A Ba dopant on a Ca site (4-fold site) in PdCa4N2 (Cmcm) (site fraction 1/16) was studied in WC (remark: doubtful: it includes the strain energy of another functional's geometry), where its substitution energy E_sub equals 0.69 eV.

Within TASK, a Ge dopant on a vanadium site (site 1 of 2) in monoclinic indium vanadate (C2/m) (site fraction 1/4) is found to have a total spin moment m_s of the cell of 1 μ_B and a largest local spin magnetic moment μ_spin of 0.391 μ_B.

Within DFT-r2SCAN, Ti4N (Pm-3m) is found to have an incompressibility of 167 GPa.

Cu4ScMg (F-43m) was studied in DFT-PBEsol, where its mean density of states in a window of roughly ±0.4 eV centred on E_F equals 0.509 states/eV per atom, its G_VRH equals 58.00 GPa, its VRH-averaged elastic modulus E equals 149.1 GPa, its c11 equals 174.9 GPa, its c12 equals 86.43 GPa and its c44 equals 69.52 GPa.

Within DFT-r2SCAN, Ag2Au3Ba3 (P21/m) is found to have a length of lattice vector a of 4.801 Å, a lattice parameter b of 16.88 Å and a unit-cell parameter c of 6.418 Å.

Within DFT-r2SCAN, a Ba dopant on a K site in CuKS (P63/mmc) (site fraction 1/8) (remark: doubtful: the moment doesn't fit the electron count, so bands are partly filled on this k-mesh) is found to have a total spin moment m_s of the cell of 0.624 μ_B and a largest local spin magnetic moment μ_spin of 0.113 μ_B.

Within DFT (LDA), ordered YIr2Ge0.5Si1.5 (P-4m2) is found to have a mean density of states in a window of roughly ±0.4 eV centred on E_F of 0.471 states/eV per atom.

PdNbSi(010) (Pnma) (film thickness 5.6 Å) was studied in rMS-RPBEl, where its E_vac − E_F equals 4.27 eV.

Within DFT-r2SCAN, a La dopant on an Y site in AlSc2Y (P4/mmm) (site fraction 1/8) is found to have a mean density of states in a window of roughly ±0.4 eV centred on E_F of 1.171 states/eV per atom.

Co substituting for Cu (next to 2 Cu, 6 Ni and 4 Sn) in Ni3Cu3Sn2 (Pmmm) (1 in 12) was studied in SOGGA (remark: doubtful), where its total spin moment m_s of the cell equals 0.536 μ_B and its largest local spin magnetic moment μ_spin equals 0.419 μ_B.

Within DFT-PBEsol, Sc2Mn2Fe3CoC2 (Fmmm) is found to have an incompressibility of 203 GPa.

Within DFT-r2SCAN, Fe substituting for Co in Zr2Co6B (Fm-3m) (1 in 24) is found to have a mean density of states in a window of roughly ±0.4 eV centred on E_F of 0.416 states/eV per atom, a spin polarization near the Fermi level of -61.76 %, a total spin moment m_s of the cell of 12.31 μ_B and a largest local spin magnetic moment μ_spin of 1.456 μ_B.

Within DFT-PBEsol, a Zn dopant on a B site in a sheet of UB2O6 (uranyl metaborate) (site fraction 1/6) (remark: doubtful) is found to have an ionization energy of 7.75 eV.

Within optB88-vdW, an Al dopant on a Zn site (4-fold site) in In2Zn3Ba2 (C2/m) (site fraction 1/12) (remark: doubtful: it includes the strain energy of another functional's geometry) is found to have a substitution energy E_sub of -0.34 eV.

Within WC, a Ga dopant on a Zn site in Zn2Au2Ba3P4 (P-3m1) (site fraction 1/8) (remark: doubtful: it includes the strain energy of another functional's geometry) is found to have a substitution energy E_sub of 0.14 eV.

NiPt3Ta(001) (C2/c) (film thickness 4.4 Å) was studied in SevenNet-0 (machine-learned potential), where its γ_surf equals 1.44 J m⁻².

Within DFT-r2SCAN, neutral Ag on the Au site in SnAg7Au3 (P3m1) (simulation box of 33 atoms) is found to have an average outward breathing displacement of the defect's nearest neighbours of 0.004 Å and a maximum host-atom displacement of 0.029 Å.

Zn3Hf5(110) (P4/mmm) (film thickness 6.8 Å) was studied in DFT-r2SCAN, where its E_vac − E_F equals 4.26 eV.

Within DFT-HSE06, Ni2Co (Immm) is found to have a calculated energy gap of 0.00 eV.

Within HSE06+D3, Sb2SeTe2 (P2/m) is found to have a calculated energy gap of 0.48 eV. In experiments on Sb2SeTe2 (alloy, R-3m), the band gap is 0.42 eV (98 K, FTIR).

Within DFT (LDA), neutral Al on the Mg site in Al2Mg3Se6 (R3) (33 atoms per supercell, pure elements as reference) (remark: doubtful: it includes the strain energy of another functional's geometry) is found to have a formation energy E_f of 2.23 eV.

Ga2ZnCuRh4 (P4/mmm) was studied in DFT-r2SCAN, where its mean density of states in a window of roughly ±0.4 eV centred on E_F equals 0.588 states/eV per atom.

Within MS0, a Te dopant on an I site in Rb3OI (Pm-3m) (site fraction 1/7) is found to have a total spin moment m_s of the cell of 1 μ_B and a largest local spin magnetic moment μ_spin of 0.269 μ_B.

Within DFT-PBEsol, RhLaSr2 (R3m) is found to have a θ_D^el of 138.1 K.

Within DFT-HSE06, tetragonal cesium pertechnetate(001) (film thickness 13.9 Å) is found to have a calculated energy gap of 5.28 eV.

Within DFT-HSE06, In3Pd2(11-20) (P-3m1) (film thickness 4.5 Å) (remark: doubtful) is found to have a mean density of states in a window of roughly ±0.2 eV centred on E_F of 0.293 states/eV per atom.

Within DFT-r2SCAN, neutral Ta on the Ir site in Zn2IrTa (I-4m2) (32 atoms per supercell, pure elements as reference) is found to have a formation energy E_f of 3.27 eV.

Within HISS, the (100) surface of Fr2MgF4 (I4/mmm) (6.3 Å film) is found to have an ionization energy of 7.60 eV.

A Br dopant on an O site in B1 cadmium(II) oxide (site fraction 1/16) was studied in DFT-PBEsol, where its mean density of states in a window of roughly ±0.4 eV centred on E_F equals 0.039 states/eV per atom.

Within DFT-PBEsol, W3LuLaO12 (Cc) is found to have an electron effective mass m* of 2.26 m_e.

Within PET-OMat-S (machine-learned potential), Zr3Ir2RhGa3 (P-62m) is found to have an incompressibility of 155 GPa.

Within DFT-PBEsol, Cr substituting for Fe in Li2FeSiO4 (Pmn21) (1 in 4) (remark: doubtful) is found to have a calculated largest spacing between adjacent energy levels near the Fermi level of 0.466 eV.